DFT results

| formula | symmetry | system | functional | remark | result | lab value |
|---|---|---|---|---|---|---|
| Al5IrNi3Pt | P4mm, no. 99 | (001)-plane biaxial strain: +2.4%, cell clamped out of plane | BLYP | - | density of states within about 0.2 eV of the Fermi level 0.354 states/eV per atom | - |
| C9H5N | P-1, no. 2 | at 2 gigapascals | r2SCAN+D3(BJ) | - | lattice constant a 3.548 Å; lattice constant b 8.412 Å; lattice constant c 10.01 Å; density 1.482 g/cm³; mean distance to the nearest neighbour 1.146 Å; shortest distance from N to its first shell of neighbours 1.334 Å | - |
| N8Si5Zr | F-43m, no. 216 | - | GFN1-xTB (tight binding) | without LO-TO splitting | top optical phonon 889 cm⁻¹ | - |
| CaGe3Ni3O12Si | R-3, no. 148 | - | DFT (PBEsol) | doubtful: the cell isn't fully relaxed | hole mass (harmonic mean over directions) 5.092 m_e; largest spin moment on one atom 0.025 μB | - |
| spinel In2NiO4 | - | opposite spins on successive (001) layers | r2SCAN meta-GGA | - | net moment 0.00 μB per atom | - |
| ordered Cu2Sn0.5Ge0.5Te3 | Cm, no. 8 | under uniaxial strain of +0.5% in the [010] direction | DFT (PBEsol) | - | calculated band gap 0.00 eV | - |
| ordered Ta1.5Nb0.5O5 | Cm, no. 8 | at 8 gigapascals | HSE06 hybrid DFT | doubtful: the cell's symmetry or starting geometry may have kept it from a lower structure | mean electron mass 1.15 electron masses | - |
| AgPd2Sr2 | P4/mbm, no. 127 | - | PET-OMAD-S (machine-learned potential) | - | energy of formation -0.42 eV per atom | - |
| Ge | C2/m, no. 12 | - | r2SCAN meta-GGA | - | density 5.069 g/cm³; mean distance to the nearest neighbour 2.440 Å; lattice constant a 14.43 Å; lattice constant b 4.022 Å; lattice constant c 6.607 Å; β of the conventional cell 96.81 ° | Ge (α, Fd-3m): density = 5.32 g/cm³ |
| C2HfTa3 | C2/m, no. 12 | - | PET-MAD-S 1.6 (machine-learned potential) | - | volume 14.3 Å³ per atom | - |
| Cd2Zn3Se5 | I-4m2 | +2.4% biaxial strain in the (001) plane | r2SCAN+D3(BJ) | - | hole mass (harmonic mean over directions) 0.329 m_e; energy relative to the unstrained cell 5.243 meV/atom; mean in-plane stress, positive in tension 1.386 GPa | - |
| MnB | I41/amd | at 10 GPa | CHGNet 0.3.0 (machine-learned potential) | - | volume 7.8 Å³ per atom | MnB (Pnma) at ambient pressure: volume = 8.59 Å³/atom (300 K, diffraction) |
| Al2Se4Te | C2/m, no. 12 | fixed Ga2TeSe4 cell | SCAN | - | mean electron mass 0.31 electron masses | - |
| CdMnZr2 | P4/mmm, no. 123 | at 7.5 gigapascals | DFT (PBEsol) | - | density of states within about 0.2 eV of the Fermi level 0.837 states/eV per atom; mean Fermi velocity 3.223 10⁵ m/s | - |
| F2I4PbTl2 | I4/mmm, no. 139 | - | r2SCAN meta-GGA | - | mean electron mass 0.29 electron masses | - |
| ilmenite-type MgO3Sn | - | - | HSE06 hybrid DFT | - | calculated band gap 4.57 eV | MgO3Sn (phase not stated): optical gap = 3.38 eV (film, direct allowed, spray-deposited from 1:1 Mg:Sn solution, annealed at 500 C, Tauc plot) |
| Cs2MoBr5I | I4mm | - | MACE-MPA-0 (machine-learned potential) | - | volume 39.1 Å³ per atom | - |
| Bi3CaFe3O12Ti | R3, no. 146 | fixed SrBi3Fe3TiO12 cell | PBEsol+DMFT | - | largest lasting moment of a d shell in the paramagnet 4.699 μB; largest instantaneous moment of a d shell 4.727 μB | - |
| MgZn3Hg2Te6 | C2 | +1.6% biaxial strain in the (001) plane, other dimensions held | HSE06 hybrid DFT | - | calculated band gap 1.32 eV | - |
| CaGa4O7 | C2/c, no. 15 | - | GLLB-SC | doubtful | hole mass (harmonic mean over directions) 2.074 m_e | - |
| Ge2Sc | Cmcm, no. 63 | - | AM05 | doubtful: it includes the strain energy of another functional's geometry | energy of formation -0.63 eV per atom | - |
| ordered CuI0.75Cl0.25 | P-43m, no. 215 | -1% isotropic strain within the (001) plane | PET-OMAD-S+D3(BJ) (machine-learned potential) | - | energy relative to the unstrained cell 0.690 meV/atom; mean in-plane stress, positive in tension -0.469 GPa | - |
| Zr2WTi2C5 | R3m | R3m order with 25% unlike pairs | r2SCAN meta-GGA | - | density 7.678 g/cm³; mean distance to the nearest neighbour 2.219 Å | - |
| CoPt | P-3m1, no. 164 | +1% isotropic strain within the (0001) plane | LAK | - | density of states within about 0.2 eV of the Fermi level 0.693 states/eV per atom; mean Fermi velocity 4.642 10⁵ m/s; spin polarisation near the Fermi level -49.93 %; largest spin moment on one atom 2.159 μB; energy relative to the unstrained cell 3.201 meV/atom; mean in-plane stress, positive in tension 3.466 GPa | unstrained CoPt (CuAuI type, P4/mmm): ordered moment = 1.6 μB (for Co, atomically ordered) |